formula	symmetry	case	functional	theoretical band gap [eV]	experiment
hexagonal ZrAs	P6₃mc	-	HSE06 hybrid DFT	0.0	ZrAs (P63/mmc): band gap 0 eV (metallic, no gap)
zinc-blende BeS	F-43m	+1% uniaxial strain along [110]	HSE12s	4.0	unstrained BeS (F-43m): band gap 5.5 eV
Hg2Zn	P-3m1	-	optB86b-vdW	0.0	-
tetragonal GaRh₂Hf	I4/mmm	-	WC	0.0	-
monoclinic Rb₂TeSOF₄	Cm	-	HSE06 hybrid DFT	3.5	-
orthorhombic TiMgO₃	Pnma	at the lattice parameters of MgSiO₃	HSE06 hybrid DFT	4.2	unstrained TiMgO3 (geikielite, R-3): band gap 3.7 eV
hexagonal GaAgSc	P6̄m2	-	vdW-DF3-opt1	0.0	-
tetragonal InZrHf₂	P4/mmm	-	optB88-vdW	0.0	-